- SrAu (R-3m, #166): vdW-DF3-opt2 volume 34.8 Å³/atom; vs expt.: SrAu (P21/m): volume = 29.10 Å³/atom (diffraction)
- BaMn2As2O (P4/mmm, #123): DFT-PBEsol bulk modulus 66 GPa
- PbSb2Te4 (R-3m, #166): r2SCAN+rVV10 density 6.860 g/cm³, mean distance to the nearest neighbour 3.085 Å, lattice constant a 4.361 Å, lattice constant c 42.39 Å, mean distance from the Sb site to its 6 nearest neighbours 3.095 Å; vs expt.: a = 4.35, c = 41.712 Å (X-ray diffraction)
- Ti3Au (P4/mmm): DFT-r2SCAN lowest optical phonon at the zone centre (negative if imaginary) 102.2 cm⁻¹
- zirconium germanate (ZrGeO4) (Cmmm, #65): DFT-HSE06 calculated band gap 3.13 eV
- NiSi2 (Fm-3m), +2.25% shear strain between [110] and [001]: MACE-MPA-0 (machine-learned potential) energy relative to the unstrained cell 1.197 meV/atom, shear stress 1.267 GPa
- Ta5Au (P2/m, #10): DFT-HSE06 calculated band gap 0.00 eV
- Ti2CGe MAX phase (P63/mmc): DFT-r2SCAN lattice constant a 3.086 Å, lattice constant c 12.89 Å, density 5.633 g/cm³, mean distance to the nearest neighbour 2.274 Å, shortest distance from C to its first shell of neighbours 2.122 Å, longest distance from C to its first shell of neighbours 2.122 Å; vs expt.: a = 3.07, c = 12.93 Å (MAX phase), density = 5.64 g/cm³ (H-phase, X-ray density, X-ray diffraction)
- Mg3ZnHg2O6 (Pm): DFT-PBEsol shear modulus (Hill average) 29.91 GPa, Young's modulus (Hill average) 83.16 GPa, highest zone-centre vibration of the computed cell 686.3 cm⁻¹, energy of mixing from Zn2HgO3 and Mg2HgO3 in the R-3m structure -1.788 meV/atom, Poisson's ratio (Hill average) 0.390, longitudinal speed of sound in a polycrystal 4.727 km/s
- delafossite silver indium oxide (R-3m, #166): AFQMC cohesive energy 3.996 eV/atom
- TaMoCN (Pmm2, #25): DFT-PBEsol bulk modulus 364 GPa
- Cd5S3Te2 (I-4m2): rev-vdW-DF2 volume 29.9 Å³/atom
- SrPtSb (P-6m2): DFT-PBEsol calculated band gap 0.00 eV
- BaCuGaGe2 (I-4m2, #119): DFT-PBEsol (remark: without LO-TO splitting) top optical phonon 203 cm-1
- BaIn4Ge2Si (P4/mmm, #123): HSE03 calculated band gap 0.00 eV
- CaCuSb (P4/nmm, #129): DFT-r2SCAN volume 22.9 Å³/atom; vs expt.: CaCuSb (P63/mmc): volume = 23.29 Å³/atom (diffraction)
- Al2GaB2P5 (Cm, #8), ε = +4.5% along [010], all other strain components zero: vdW-DF3-opt1 calculated band gap 0.73 eV
- NbMoS2Se2 (P-6m2, #187): rSCAN (remark: doubtful: it includes the strain energy of another functional's geometry) energy of formation -0.99 eV/atom
- HfGeTe (P4/nmm, #129), at the lattice parameters of HfGeSe: LAK calculated band gap 0.00 eV
- FeAl (Imma), +2% biaxial strain in the (001) plane: r2SCAN+rVV10 volume 13.0 Å³/atom; vs expt.: unstrained FeAl (Pm-3m): volume = 12.32 Å³/atom (diffraction)
- LaSc2NSe2 (P-3m1, #164): DFT-r2SCAN energy of formation -1.85 eV/atom
- RbNaCdSe2 (I-4m2, #119): PBEsol+D3 energy of formation -1.05 eV/atom
- barium triselenide (BaSe3) (P-42_1m, #113), uniaxial strain ε = +3.6% along [100]: LMBJ calculated smallest direct gap 1.505 eV; vs expt.: unstrained BaSe3 (P-421m): smallest direct gap = 1.7 eV (powder, optical absorption edge)
- PbCdSe2 (R-3m, #166), uniaxial strain ε = +1% along [0001]: DFT-PBEsol volume 25.3 Å³/atom
- ScPt2Zn (I4/mmm, #139), uniaxial strain ε = -2.25% along [100]: DFT-PBEsol lowest optical phonon at the zone centre (negative if imaginary) 104.2 cm⁻¹
- MgZn2SeTe2 (Imm2, #44): DFT-HSE06 calculated band gap 2.54 eV
- Zn2SO (Pmc2_1, #26): r2SCAN-L (remark: doubtful: it includes the strain energy of another functional's geometry) energy of mixing from ZnO and ZnS in the P63mc structure 61.96 meV/atom
- Be3Zn2SeTe4 (R3m, #160), ε = -2.25% along [11-20], all other strain components zero: rev-vdW-DF2 calculated band gap 1.10 eV
- Na2InRhCl6 (R3, #146), at the lattice parameters of Na2LiRhCl6: mBEEF largest spin moment on one atom 1.711 μB
- ordered Sn0.5Ge0.25Si0.25 (Cm, #8): DFT-PBEsol (remark: without LO-TO splitting) top optical phonon 246 cm-1
- copper(I) cyanide (CuCN) (R3m, #160): AFQMC cohesive energy 5.018 eV/atom
- AgZn2GaS4 (I-42m, #121): SevenNet-0 (machine-learned potential) bulk modulus 64 GPa